First-principles data

Bi₄ScSe₇ (P3̄m1) was studied in GFN1-xTB (tight binding), where its bulk modulus B equals 20 GPa. SrNiGa6 (P4/mmm) was studied in GGA-PBEsol, where its frequency of the lowest Γ-point optical mode (negative values denote imaginary frequencies) equals 65.04 cm⁻¹. Cu₄MgCaSr₂Sb₄ (C2/m) ((001) biaxial strain, ε = +0.5%) was studied in HSE, where its electronic density of states near the Fermi level (within about 0.4 eV) equals 0.053 states/eV per atom. Sc6GeC (P2/m) was studied in r²SCAN, where its average distance from the Ge site to its 6 nearest neighbors equals 2.689 angstrom. ScRb₂SbSe₄ (P2/m) was studied in r²SCAN, where its volume equals 29.4 A^3/atom. AlZr₅C₂ (P6̄m2) was studied in vdW-DF2, where its ΔEf equals -0.59 eV per atom. AuCaAs (P6̄m2) was studied in LDA (VWN), where its computed energy gap equals 0.00 eV. Within GGA-PBEsol, Ni₂PbF₆ (P3̄1m) is found to have a volume of 13.9 A^3/atom. CoPt₂TiGe₂ (P6̄m2) was studied in r²SCAN, where its electronic density of states near the Fermi level (within about 0.2 eV) equals 0.606 states/eV per atom, its DOS spin polarization near EF equals -11.22 % and its maximum local spin moment equals 1.647 μB. Within rVV10, C30H20OTe (P-1) (remark: doubtful: a label or description may not fit the structure that was computed) is found to have a b-axis length of 11.00 angstrom and a c-axis lattice parameter of 11.90 angstrom. Within r²SCAN, AlTi₂BaO₆ (Cm) is found to have a volume of 11.2 A^3/atom. Ga₃Ti₂ (Cmcm) was studied in r²SCAN, where its computed energy gap equals 0.00 eV. Within HSE06+D3, Bi₃SbSeTe₅ (Pm) ((001) biaxial strain, ε = -0.5%) is found to have a d_max from Sb to its first coordination shell of 3.163 angstrom and an ε⊥ (normal to the (001) plane) of 0.551 %. PtPdCaGe₂ (I4̄m2) was studied in MACE-MPA-0 (machine-learned potential), where its ΔEf equals -0.74 eV per atom. TaFeSr₂O₆ (P4/mmm) ((001) biaxial strain, ε = +1%) was studied in N12-SX, where its magnetic moment per atom equals 0.50 μB/atom. Sr5Bi2OTe (P4/mmm) was studied in SevenNet-0 (machine-learned potential), where its ΔEf equals -1.53 eV per atom. Within GGA-PBEsol, AlCo₅ (P6̄2m) ((0001) biaxial strain, ε = +2%) is found to have an a-axis lattice constant of 4.380 angstrom, a c-axis lattice parameter of 3.974 angstrom, a ρ of 8.091 g/cm³, a ⟨dNN⟩ of 2.460 angstrom, a shortest bond length from Al to its first coordination sphere of 2.488 angstrom and a d_max from Al to its first coordination shell of 2.529 angstrom. Within r²SCAN, AlGa₅P₃As₃ (P3m1) is found to have a computed energy gap of 1.35 eV. B₈P₆SbAs (Amm2) (-1.2% strain applied along the [001] axis) was studied in GFN1-xTB (tight binding), where its hole effective mass mh* harmonically averaged over directions equals 0.238 mₑ, its E_strain equals 1.360 meV atom⁻¹ and its tension-positive uniaxial stress equals -2.865 GPa. Sn₂AgCo (P3̄m1) was studied in vdW-DF, where its ΔEf equals 0.17 eV per atom. Within r2SCAN+D3(BJ), C₅H₁₀N₂O₇P₂ (P1̄) is found to have a computed smallest valence-to-conduction band gap at the same k-point of 5.031 eV. Within HSE, Y3Ir (Cmcm) is found to have a computed energy gap of 0.00 eV. Experimentally, Y3Ir (Pnma) has a band gap of 0 eV (metallic, no gap). Within GGA-PBEsol, HgKSe (C2/m) (remark: without LO-TO splitting) is found to have a top zone-centre optical mode of 150 cm⁻¹. GaCd₂AuS₄ (I4̄2m) (with the lattice vectors of AgCd₂GaS₄) was studied in HSE, where its computed smallest valence-to-conduction band gap at the same k-point equals 1.411 eV and its hole effective mass mh* harmonically averaged over directions equals 0.539 mₑ. Within GGA-PBEsol, MgZnInAl2 (I4mm) (remark: without LO-TO splitting) is found to have a top zone-centre optical mode of 290 cm⁻¹. Within HSE, CrLiKO₄ (I4̄) (+2% biaxial strain parallel to (001), zero out-of-plane strain) is found to have a computed smallest valence-to-conduction band gap at the same k-point of 4.671 eV, an E_strain of 2.038 meV atom⁻¹ and an average of the two in-plane principal stresses (tension taken as positive) of 1.128 GPa. Zn₆S₃Se₂Te (R3m) was studied in GGA-PBEsol (remark: doubtful: the gap is so narrow that the bands may be inverted), where its effective mass of electrons equals 0.11 mₑ. Within GGA-PBEsol, BiAlO₃ (C2/m) is found to have a bulk modulus B of 108 GPa. Within PBEsol+DMFT, Mo₃Ta₂C₂N₃ (P3m1) is found to have a computed energy gap of 0.00 eV. Within SevenNet-l3i5 (machine-learned potential), Sn₄Zn₂Ba₃ (C2/m) (remark: without LO-TO splitting) is found to have a top zone-centre optical mode of 164 cm⁻¹. Within GGA-PBEsol, W₆Zr₇O₃₀ (P3) (with the lattice vectors of Ti₇W₆O₃₀) (remark: without LO-TO splitting) is found to have a top zone-centre optical mode of 977 cm⁻¹. NbTa₅S₈ (Pm) (external pressure of 4.5 GPa) was studied in MACE-MPA-0 (machine-learned potential), where its volume equals 18.5 A^3/atom.